{"formula": "tetragonal AlCuAg₂", "sg": "P4/mmm, No. 123", "xc": "EAM (force field)", "elastic stiffness coefficient c44 [GPa]": 56.27, "max. Γ phonon freq. (computed cell) [cm-1]": 272.9, "νH": 0.351, "longitudinal wave speed cL in a polycrystal [km s⁻¹]": 4.687, "S-wave velocity of the polycrystalline material [km s⁻¹]": 2.244, "Debye temperature ΘD from the average sound velocity [K]": 299.5}
{"formula": "tetragonal Bi₄O₄TeS", "sg": "P4/mmm, No. 123", "case": "superlattice period 1 + 1", "xc": "GGA-PBE", "cell volume per atom [Å^3/atom]": 19.6}
{"formula": "In2AlGaN4", "sg": "I-4", "case": "1 + 1 superlattice", "xc": "GGA-PBE", "ρ_calc [g/cm^3]": 5.922, "mean distance to the closest neighbouring atom [Å]": 1.988, "unit-cell parameter a [Å]": 4.783, "unit-cell parameter c [Å]": 9.374, "average distance from Al to its 4 nearest neighbors [Å]": 1.912, "average distance from Ga to its 4 nearest neighbors [Å]": 1.981}
{"formula": "orthorhombic ordered PdGe₀.₅Si₀.₅", "sg": "Pmn2₁, No. 31", "xc": "GGA-PBE", "formation energy from the elements [eV/atom]": -0.49}
{"formula": "monoclinic InAlScYN₄", "sg": "Pm, No. 6", "case": "superlattice period 2 + 2", "xc": "MACE-MPA-0 (machine-learned potential)", "formation energy from the elements [eV/atom]": -1.05}
{"formula": "CoBr₂", "case": "ultrathin sheet, bilayer, parallel stacking, Br over Br", "xc": "vdW-DF2", "conduction band minimum below the vacuum level [eV]": 5.84}
{"formula": "C", "case": "ultrathin sheet", "xc": "DFT-LDA", "remark": "doubtful", "E_vac − EF [eV]": 4.55}
{"formula": "rhombohedral TaZrCN", "sg": "R3m, No. 160", "xc": "r²SCAN", "mean density of states in a window of roughly ±0.4 eV centred on EF [states/eV per atom]": 0.285}
{"formula": "GeC", "case": "ultrathin sheet, bilayer, one layer rotated by 180°, C directly above Ge", "xc": "DFT-LDA", "conduction band minimum below the vacuum level [eV]": 3.45}
{"formula": "monoclinic Zr₂Hf₂CN₃", "sg": "C2/m, No. 12", "case": "superlattice period 2 + 2", "xc": "PET-OMAD-S (machine-learned potential)", "Hill-averaged shear modulus GH [GPa]": 149.9, "Young's modulus (Voigt–Reuss–Hill average) [GPa]": 372.6, "max. Γ phonon freq. (computed cell) [cm-1]": 620.6, "νH": 0.243, "longitudinal wave speed cL in a polycrystal [km s⁻¹]": 6.503, "S-wave velocity of the polycrystalline material [km s⁻¹]": 3.788}
{"formula": "trigonal ZrHfS₂Se₂", "sg": "P3m1, No. 156", "case": "superlattice period 1 + 1", "xc": "rev-vdW-DF2", "calculated band gap [eV]": 0.51}
{"formula": "Zn2GeS4", "sg": "I-42m", "xc": "HSE06@PBE", "calculated band gap [eV]": 3.52}
{"formula": "orthorhombic Hg₂Cd₂SeSTe₂", "sg": "Pmm2, No. 25", "case": "superlattice period 2 + 2", "xc": "GGA-PBEsol", "ρ_calc [g/cm^3]": 6.754, "mean distance to the closest neighbouring atom [Å]": 2.656, "unit-cell parameter a [Å]": 4.428, "unit-cell edge length b [Å]": 17.73, "unit-cell parameter c [Å]": 6.216, "average distance from S to its 4 nearest neighbors [Å]": 2.582}
{"formula": "ScSbSe2Te", "case": "sheet", "xc": "HSE", "calculated min. direct gap [eV]": 1.039}
{"formula": "Hf2TiSnC2O2", "sg": "Pm", "case": "1 + 1 superlattice", "xc": "GGA-PBEsol", "formation energy from the elements [eV/atom]": -1.33}
{"formula": "MoSeTe", "case": "ultrathin sheet, bilayer, one layer rotated by 180°, Te directly above Se", "xc": "r²SCAN", "remark": "doubtful", "ionisation energy [eV]": 5.69}
{"formula": "tetragonal RuTiLaKO₆", "sg": "P4/mmm, No. 123", "case": "superlattice period 2 + 2", "xc": "MACE-MPA-0 (machine-learned potential)", "Hill-averaged shear modulus GH [GPa]": 73.36, "Young's modulus (Voigt–Reuss–Hill average) [GPa]": 192.7, "elastic stiffness coefficient c11 [GPa]": 256.4, "elastic stiffness coefficient c12 [GPa]": 117.7, "elastic stiffness coefficient c13 [GPa]": 128.0, "elastic stiffness coefficient c33 [GPa]": 293.3}
{"formula": "monoclinic GaAlIn₂P₄", "sg": "Pc, No. 7", "case": "superlattice period 2 + 2", "xc": "GGA-PBE", "average distance from Ga to its 4 nearest neighbors [Å]": 2.436, "average distance from Al to its 4 nearest neighbors [Å]": 2.425}
{"formula": "MgI₂", "case": "ultrathin sheet, parallel-stacked bilayer, I on top of Mg", "xc": "PBE+D3(BJ)", "conduction band minimum below the vacuum level [eV]": 2.88}
{"formula": "trigonal NiCoAsP", "sg": "P3̄m1, No. 164", "case": "superlattice period 4 + 4", "xc": "GGA-PBEsol", "remark": "doubtful: it includes the strain energy of another functional's geometry", "formation energy from the elements [eV/atom]": -0.41}
{"formula": "Ni3Sn2BiSb", "sg": "Pm", "case": "2 + 2 superlattice", "xc": "GGA-PBEsol", "cell volume per atom [Å^3/atom]": 18.4}
{"formula": "orthorhombic NiCoFePd", "sg": "Pmmm, No. 47", "xc": "EAM (force field)", "bulk elastic modulus [GPa]": 155}
{"formula": "AlGaN2", "sg": "Pmn21", "case": "4 + 4 superlattice", "xc": "GGA-PBE", "cell volume per atom [Å^3/atom]": 11.2}
{"formula": "WS₂", "case": "ultrathin sheet, bilayer, one layer rotated by 180°, S directly above W", "xc": "optB88-vdW", "ionisation energy [eV]": 5.53}
{"formula": "Fe2PtNi", "sg": "P4/mmm", "xc": "PET-OMat-S (machine-learned potential)", "Hill-averaged shear modulus GH [GPa]": 89.96, "Young's modulus (Voigt–Reuss–Hill average) [GPa]": 230.1, "elastic stiffness coefficient c11 [GPa]": 224.5, "elastic stiffness coefficient c12 [GPa]": 135.1, "elastic stiffness coefficient c13 [GPa]": 136.8, "elastic stiffness coefficient c33 [GPa]": 310.2}
{"formula": "SnSSe", "case": "ultrathin sheet, parallel-stacked bilayer, Se on top of S", "xc": "PBEsol+D3", "interlayer binding energy of the bilayer [J m-2]": 0.190}
{"formula": "CuCo2Ge2", "sg": "Pmma", "xc": "SevenNet-l3i5 (machine-learned potential)", "cell volume per atom [Å^3/atom]": 13.0}
{"formula": "Be2IBr3", "sg": "Cm", "xc": "GW (G₀W₀@PBEsol)", "calculated band gap [eV]": 7.00}
{"formula": "rhombohedral CuSr₂O₂Br", "sg": "R3̄m, No. 166", "xc": "DFT-LDA", "cell volume per atom [Å^3/atom]": 20.8, "experiment": "volume 22.21 Å³/atom (diffraction)"}
{"formula": "rhombohedral NbTaAg₂O₆", "sg": "R3̄, No. 148", "case": "superlattice period 1 + 1", "xc": "GGA-PBEsol", "calculated band gap [eV]": 1.37}
{"formula": "hexagonal InSc₂", "sg": "P6₃/mmc, No. 194", "xc": "AM05", "remark": "doubtful: it includes the strain energy of another functional's geometry", "formation energy from the elements [eV/atom]": -0.41}
{"formula": "rhombohedral Al₂CO", "sg": "R3m, No. 160", "xc": "optB88-vdW", "remark": "doubtful: it includes the strain energy of another functional's geometry", "formation energy from the elements [eV/atom]": -1.35}